Compound & Space group & Case & Theory & Result & measured \\
\hline
2H-TaS2 & P63/mmc & - & r2SCAN+rVV10 & highest magnetic moment on any atom 0.32 μ_B; magnetization 0.00 T; FM stabilisation energy against the most favourable competing order -30 meV per magnetic atom & - \\
AlCdZr$_{3}$ & No. 63 & - & r2SCAN & formation energy 0.15 eV atom⁻¹ & - \\
KNb$_{3}$S$_{6}$ & No. 164 & wavelength: 555, thickness: 200 & r2SCAN, from the optical spectrum & Drude plasma frequency 2.18 eV & - \\
GeHg$_{2}$S$_{4}$ & No. 111 & - & r2SCAN & magnetic moment per atom 0.00 μ_B/atom & - \\
BaMgSn$_{2}$ & No. 63 & - & r2SCAN & mass per unit volume 5.22 g/cc; decomposition energy ΔE$_{d}$ (compound minus competing phases) 50 meV atom⁻¹; cohesive energy of the solid 3.14 eV atom⁻¹; density of states at the Fermi level 0.27 per eV per atom & - \\
KCuZnTe2 & Cm & - & r2SCAN+rVV10 & formation energy -0.62 eV atom⁻¹ & - \\
CCdN$_{2}$ & No. 160 & - & DD-RSH-CAM with spin-orbit coupling & calculated bandgap difference (lowest direct − fundamental, DD-RSH-CAM) 0.46 eV & - \\
GeO$_{3}$Pb & No. 148 & - & r2SCAN+rVV10 & CBM effective mass 0.92 m₀ & - \\
As$_{2}$K$_{2}$Si & No. 72 & - & r2SCAN+rVV10 & mass per unit volume 2.94 g/cc; decomposition energy ΔE$_{d}$ (compound minus competing phases) -87 meV atom⁻¹; cohesive energy of the solid 3.14 eV atom⁻¹ & - \\
TmIrSn & P-62m & - & r2SCAN & volume per atom 20.4 Å³/atom & - \\
BiLaOS$_{2}$ & No. 11 & start: r²SCAN & GW (G0W0 from r2SCAN) & calculated band-gap energy 1.41 eV & BiLaOS2 (tetragonal layered, CeOBiS2 type, P4/nmm): band gap = 1.0 eV (powder, diffuse reflectance) \\
K$_{2}$O$_{2}$ & No. 71 & - & r2SCAN+rVV10 & mass per unit volume 2.47 g/cc; decomposition energy ΔE$_{d}$ (compound minus competing phases) -98 meV atom⁻¹; cohesive energy of the solid 3.11 eV atom⁻¹ & K2O2 (Cmce): density = 2.4 g/cm³ \\
W2ReOs4BeB2 & P4/mbm & - & r2SCAN & mass per unit volume 18.44 g/cc; decomposition energy ΔE$_{d}$ (compound minus competing phases) 50 meV atom⁻¹; cohesive energy of the solid 7.41 eV atom⁻¹; density of states at the Fermi level 0.46 per eV per atom & - \\
Bi$_{2}$O$_{5}$Te & No. 39 & - & r2SCAN+D4 & ε(0) 30.8 & static permittivity = 36 (single crystal, along c, 295 K, AC dielectric measurement) \\
NaMnBi & P4/nmm & - & r2SCAN & minimum eigenvalue of the hole effective-mass tensor 0.34 m₀; effective hole mass m$_{h}$* along the direction of largest mass 3.59 m₀; m*$_{DOS}$,h 2.23 m₀; VB1–VB2 splitting at the VBM 0.00 eV; smallest separation ΔE$_{min}$ to the next band for near-edge hole states 0.00 eV; energy separation between the VBM and the opposite-spin valence band edge 0.00 eV & - \\
CaN$_{2}$Nb & No. 166 & - & PBEsol & intrinsic resistivity at 300 K 65.6 μΩ-cm & - \\
Hg$_{2}$O$_{8}$Pt$_{3}$ & No. 12 & temperature: 300 & Boltzmann equation in PET-MAD, on a structure that the potential relaxed and DFT didn't & direction-averaged lattice thermal conductivity at 300 K from the phonon BTE with a machine-learning interatomic potential 5.86 W/(m·K); MLIP-BTE lattice thermal conductivity κ$_{L}$ in the best-conducting direction at 300 K 7.75 W/(m·K); lattice contribution to the thermal conductivity at 300 K, minimized over direction (Boltzmann equation, ML interatomic potential) 3.17 W/(m·K); highest-to-lowest directional ratio of lattice thermal conductivity κ$_{l}$ at 300 K obtained by solving the BTE with a machine learning potential (MLP) 2.44; isotopically pure mean κ$_{L}$ at 300 K (MLIP, BTE) 5.89 W/(m·K); average phonon linewidth-to-frequency ratio at 300 K from the Boltzmann transport equation with a machine-learned interatomic potential 1.1 % & - \\
TlZr & No. 123 & - & phonons alone in r2SCAN, at 300 K & electron λ$_{mfp}$ (300 K, r2SCAN) 9.6 nm & - \\
F$_{3}$KNNb & No. 9 & ISPIN = 1 & r2SCAN+rVV10 & mass per unit volume 3.68 g/cc; cohesive energy of the solid 5.15 eV atom⁻¹ & - \\
BaI$_{4}$Sn & No. 13 & - & r2SCAN+rVV10 & formation energy -1.27 eV atom⁻¹ & - \\
Au$_{2}$Pd & No. 63 & - & PBEsol & product λ⟨ω²⟩ of EPC constant and mean square phonon frequency 17 meV²; logarithmic average phonon frequency ω$_{log}$ 12.3 meV & - \\
S$_{4}$SbSn$_{2}$Tl & No. 8 & - & r2SCAN & calculated band-gap energy 1.04 eV & - \\
LiPd2In & Fm-3m & - & r2SCAN & mass per unit volume 8.95 g/cc; cohesive energy of the solid 3.67 eV atom⁻¹; density of states at the Fermi level 0.387 per eV per atom & - \\
CuZn2ScS4 & R3m & - & r2SCAN & mass per unit volume 3.96 g/cc; decomposition energy ΔE$_{d}$ (compound minus competing phases) 82 meV atom⁻¹; cohesive energy of the solid 3.99 eV atom⁻¹ & - \\